* hafnium zirconium nitride (Hf3ZrN4) (space group Pm-3m): PET-OMat-S (machine-learned potential) transverse speed of sound in a polycrystal 3.336 km/s, elastic Debye temperature 486.1 K
* CdHgZnS3 (space group Imm2), (010) surface, 7.9 Å film: PBE0@PBE computed band gap 3.01 eV
* sodium silver indium sulfide (Na2AgIn3S6) (space group C2/m), (0 1 0) slab, thickness t = 17.0 Å: DFT (PBEsol) mean distance to the nearest neighbour 2.568 Å, distance between the film's outermost nuclei 15.79 Å, shortest distance between two atoms 2.341 Å
* alpha-GeSe (space group Pnma), sheet, 4 layers: DFT-LDA ionization energy 4.47 eV; vs lab value: GeSe (orthorhombic layered, Pnma): ionisation energy 5.48 eV (XPS)
* Li4MgHg2Ge (space group R3m), neutral Li-on-Hg antisite (14-fold site), 32-atom cell: r²SCAN+D3(BJ) density of states within about 0.4 eV of the Fermi level 0.239 states/eV per atom
* hafnium tin selenide (HfSn2Se6) (space group C2/m): PET-OMAD-S+D3(BJ) (machine-learned potential) volume 23.6 Å³ per atom
* zinc cadmium selenide (ZnCd3Se4) (space group P-43m): DFT (PBE) volume 28.1 Å³ per atom
* AlPO4 (aluminium orthophosphate) (space group P21), (0 0 1) slab, thickness t = 13.4 Å: DFT-LDA (remark: doubtful: it includes the strain energy of another functional's geometry) surface energy 0.93 J/m²
* Se (elemental selenium) (space group C2): HSE06@PBE computed band gap 1.62 eV; vs lab value: Se (hexagonal tellurium structure): band gap 1.8 eV (298 K)
* Co6Fe4MnNi4Pd (space group Fmmm): r2SCAN meta-GGA computed band gap 0.00 eV
* Mg3ZnO4 (space group R-3m), neutral Zn vacancy, 32-atom cell: AM05 net spin moment of the cell 1.999 μB, largest spin moment on one atom 0.232 μB
* NbRu2Al (space group P4/mmm): DFT (PBEsol) density of states within about 0.2 eV of the Fermi level 0.291 states/eV per atom, mean Fermi velocity 4.628 10⁵ m/s
* HfTiO4 (hafnium titanate) (space group C2/m), (1 0 0) slab, thickness t = 5.1 Å: DFT (PBE) electron affinity 3.23 eV
* lead zirconium sulfide (PbZrS3) (space group Pnma): DFT-LDA formation energy -1.27 eV per atom
* MgZn2O3 (space group P1), neutral O vacancy (site 2 of 6), 24-atom cell, from the pure elements: MACE-MPA-0 (machine-learned potential) formation energy 4.55 eV
* Ge2Si (11-20) (space group P3m1), d_slab = 5.9 Å, hydrogen termination: HSE06@PBE ionization energy 5.05 eV
* MnTe (manganese monotelluride) (space group P63/mmc), (11-20) slab, thickness t = 6.1 Å: DFT-LDA density of states within about 0.4 eV of the Fermi level 1.223 states/eV per atom, spin polarisation near the Fermi level -44.23 %, largest spin moment on one atom 2.609 μB
* AlLaO6ScY (space group I-4): DFT (PBEsol) (remark: doubtful: the cell and its end members may not have kept one structure) energy of mixing from LaYAl2O6 and LaYSc2O6 in the I-42m structure -1.909 meV/atom
* Mo2S3Se (space group C2/m), 2D sheet, number of layers: 2: HSE06@PBE computed band gap 1.76 eV; vs lab value: Mo2S3Se (alloy, P63/mmc): optical gap 1.79 eV (1 layer, photoluminescence)
* Ga2In2SSe3 (space group P3m1), neutral vacancy on the selenium sublattice (site 2 of 3), biaxially strained by +1% in the (0001) plane (ordered-cell indices), supercell of 32 atoms, chemical potentials of the pure elements: DFT-LDA (remark: doubtful: it includes the strain energy of another functional's geometry) formation energy 3.15 eV
* C11b Al2Fe (1 1 0), thickness t = 8.4 Å: DFT-LDA (remark: doubtful: it includes the strain energy of another functional's geometry) surface energy 2.20 J/m²
* gallium aluminum phosphide (GaAlP2) (space group P-4m2), neutral vacancy on the gallium sublattice, 32-site supercell, all Δμ = 0 relative to the elemental phases: PBE+D3 formation energy 4.67 eV
* SiGe (space group P3m1), Al substituting for Si, 1 in 18: GFN1-xTB (tight binding) computed gap between filled and empty levels 0.000 eV
* β-antimony dioxide (1 1 0) (space group C2/c), thickness t = 7.9 Å: DFT (PBEsol) surface energy 1.19 J/m²